formula, symmetry, system, theory, remark, result, observed
hexagonal Al2 La1 Rh3, P6/mmm, -, PET-OMat-S (machine-learned potential), -, cell volume per atom 17.7 A^3/atom, -
monoclinic Ca3 Mo1 O6, C2/m, -, DFT (PBEsol), -, "min. optical phonon freq. at Γ (imag. as negative) -52.75 cm^-1; one-third of the trace of the high-frequency dielectric tensor 4.852; n_avg (long-wavelength limit, mean over directions) 2.203", -
NbVO5, Ama2, -, DFT (PBEsol), -, cell volume per atom 20.3 A^3/atom, -
Ga2O3, Ia-3, at 4.5 GPa, TASK, -, calculated band-gap energy 4.54 eV, "Ga2O3 (β, C2/m) at ambient pressure: band gap 4.85 eV"
monoclinic Cd1 Hg1 Mg2 S3 Se1, Pm, -, MACE-MPA-0 (machine-learned potential), without LO-TO splitting, ω_max(Γ) 310 cm^-1, -
trigonal Cl6 Ga1 Mg1 Tl1, P312, -, DFT (PBEsol), -, c13 15.43 GPa; c33 24.02 GPa; c44 8.91 GPa; Voigt-Reuss-Hill Poisson ratio ν_VRH 0.320; polycrystalline longitudinal elastic wave velocity vl 3.183 km s⁻¹; S-wave velocity of the polycrystalline material 1.640 km s⁻¹, -
monoclinic Ag2 Al2 S1 Se3, C2, -, DFT (r2SCAN), -, CBM effective mass 0.18 m0, -
Y3ZnNiCuAl3, P-6, -, WC, -, electronic DOS in a window of about ±0.2 eV centered on the Fermi energy 0.744 states/eV per atom, -
half-Heusler ScAuSn, -, pressurized to 6 GPa, DFT (PBEsol), -, "min. optical phonon freq. at Γ (imag. as negative) 168.9 cm^-1; lattice thermal conductivity at 300 K, averaged over x, y and z 16.04 W/m-K; orientation-averaged phonon thermal conductivity at 300 K for isotopically pure material 16.24 W/m-K", "ScAuSn (F-43m) at ambient pressure: thermal conductivity 11 W/(m K) (polycrystal, 295 K, less the electrons' part, flash diffusivity with Dulong-Petit heat capacity)"
Zr6CN5, P-31m, -, DFT (PBEsol), -, cell volume per atom 11.9 A^3/atom, -
monoclinic S1 Sc1 Se1 Y1, Cm, -, PET-OMat-S (machine-learned potential), -, formation energy from the elements -1.82 eV per atom, -
trigonal potassium hexafluorobismuthate, P312, -, hybrid DFT (HSE06), -, min. optical phonon freq. at Γ (imag. as negative) 40.32 cm^-1, -
orthorhombic B2 Cr2 In1, Cmmm, -, DFT (PBEsol), -, cell volume per atom 10.6 A^3/atom, -
trigonal Mo1 N2 Si1, P3m1, -, PET-MAD-S 1.6 (machine-learned potential), -, min. optical phonon freq. at Γ (imag. as negative) 206.6 cm^-1, -
tetragonal copper indium telluride, I-42d, +1.8% shear deformation between [110] and [001], CHGNet 0.3.0 (machine-learned potential), without LO-TO splitting, ω_max(Γ) 143 cm^-1, -
Si3N, P6322, -, hybrid DFT (HSE06), -, min. optical phonon freq. at Γ (imag. as negative) -531.3 cm^-1, -